Calculations on BiO2 (I41/amd) with r2SCAN yield an average volume per atom of 17.6 Å³/atom. Experiment gives BiO2 (P21/m) a volume of 23.80 Å³/atom (298 K, diffraction).
Calculations on fct iron platinum (at 4 GPa) with MEAM (force field) yield an average volume per atom of 13.1 Å³/atom. In experiments on FePt (P4/mmm) at ambient pressure, the volume is 13.70 Å³/atom (diffraction).
With PBEsol, we obtain for SrLaZn$_{2}$Si$_{2}$ (C2/c) an average volume per atom of 22.3 Å³/atom.
With LDA, we obtain for Na$_{2}$LiSbTe$_{4}$ (I$\bar{4}$) an average volume per atom of 31.3 Å³/atom.
With MACE-MPA-0 (machine-learned potential), we obtain for cupric molybdate-III (+2% biaxial strain in the (001) plane) an average volume per atom of 12.0 Å³/atom. In the lab, unstrained CuMoO4 (P-1) shows a volume of 11.13 Å³/atom (diffraction).
Calculations on Au2Ni2V2O11 (C2/m) with PBE+U yield an average volume per atom of 12.5 Å³/atom.
With SevenNet-l3i5 (machine-learned potential), we obtain for NbCoCu$_{4}$ (F$\bar{4}$3m) (-1.5% biaxial strain in the (001) plane) an average volume per atom of 12.5 Å³/atom.
Calculations on strontium difluoride (P4/nmm) with HISS yield an average volume per atom of 15.1 Å³/atom. Experiment gives SrF2 (Fm-3m) a volume of 16.26 Å³/atom (diffraction).
Calculations on Y$_{3}$Co$_{3}$Ge (Cmcm) with MACE-MPA-0 (machine-learned potential) yield an average volume per atom of 18.8 Å³/atom.
Calculations on ordered Si$_{0.5}$Ge$_{0.5}$ (P$\bar{6}$m2) (+0.75% biaxial strain in the (10-10) plane) with r2SCAN yield an average volume per atom of 21.5 Å³/atom.
Calculations on SrNi$_{2}$Ga$_{2}$ (P4/nmm) with r2SCAN yield an average volume per atom of 17.6 Å³/atom.
With r2SCAN, we obtain for TaCoNiAl$_{5}$ (Pmm2) an average volume per atom of 13.8 Å³/atom.